Calculated properties

Q: What does SevenNet-l3i5 (machine-learned potential) give for Pd5AuSb (P4/mmm)?
A: The volume is 17.7 Å^3/atom.

Q: What does PBEsol give for CsCl-type PdMg (Pm-3m)?
A: The volume is 15.5 Å^3/atom.
When it is measured, the volume is 15.19 Å³/atom (diffraction).

Q: What does MACE-MPA-0 (machine-learned potential) give for BaTiP2 (P4/nmm)?
A: The volume is 25.5 Å^3/atom.

Q: What does r2SCAN give for ScBiS2 (C2/c)?
A: The volume is 24.7 Å^3/atom.

Task: estimate the HSE06 result for Pb4CdSTe4 (R-3m).
Answer: volume 31.5 Å^3/atom

Q: What does HSE06 give for Sc2Y2As2BiSb (Pm)?
A: The volume is 25.2 Å^3/atom.

Task: estimate the HSEsol result for Nb2WSi3Ge3 (C2).
Answer: volume 14.5 Å^3/atom

Task: estimate the HISS result for B2 CaCd (Pm-3m).
Answer: volume 29.0 Å^3/atom

Task: estimate the PET-OMat-S (machine-learned potential) result for Rh4Ni (Immm).
Answer: volume 13.5 Å^3/atom

Task: estimate the r2SCAN result for PbIn2O4 (C2/m).
Answer: volume 16.1 Å^3/atom

Task: estimate the r²SCAN+D3(BJ) result for ordered Ta0.75Nb0.25S2 (R3m).
Answer: volume 19.5 Å^3/atom

Q: What does r2SCAN give for VPd3 (P63/mmc)?
A: The volume is 14.5 Å^3/atom.
Experiment gives VPd3 (I4/mmm) a volume of 14.34 Å³/atom (diffraction).

Task: estimate the MACE-MPA-0 (machine-learned potential) result for CaNiGa2 (Cmcm).
Answer: volume 18.1 Å^3/atom
In experiments on it, the volume is 18.29 Å³/atom (293 K, diffraction).

Q: What does MACE-MPA-0 (machine-learned potential) give for BaCeN2 (P63/mmc)?
A: The volume is 19.0 Å^3/atom.

Task: estimate the r2SCAN result for chalcopyrite CuGaSe2.
Answer: volume 21.8 Å^3/atom
When it is measured, the volume is 21.76 Å³/atom (293 K, diffraction).

Q: What does HSE06 give for Hf2Ni2GaBi (I-42d)?
A: The volume is 18.1 Å^3/atom.

Task: estimate the PBEsol result for CdRh4Zn2Ge (P4/mmm).
Answer: volume 13.9 Å^3/atom

Q: What does PBEsol give for Ga2Al3BSb4As2 (Cm)?
A: The volume is 24.8 Å^3/atom.

Q: What does PBEsol give for Ru2P3N (Pm)?
A: The volume is 12.9 Å^3/atom.

Task: estimate the PBEsol result for Co4InS8 (F-43m).
Answer: volume 17.2 Å^3/atom

Task: estimate the r2SCAN result for V3SeS3 (Cm).
Answer: volume 17.2 Å^3/atom

Task: estimate the PET-OMAD-S (machine-learned potential) result for IrRh2Pt (P4/mmm).
Answer: volume 14.0 Å^3/atom

Task: estimate the SevenNet-0 (machine-learned potential) result for TaRuCoGa (F-43m).
Answer: volume 14.2 Å^3/atom

Task: estimate the PET-OMAD-S (machine-learned potential) result for CuIrS2 (C2/m).
Answer: volume 16.4 Å^3/atom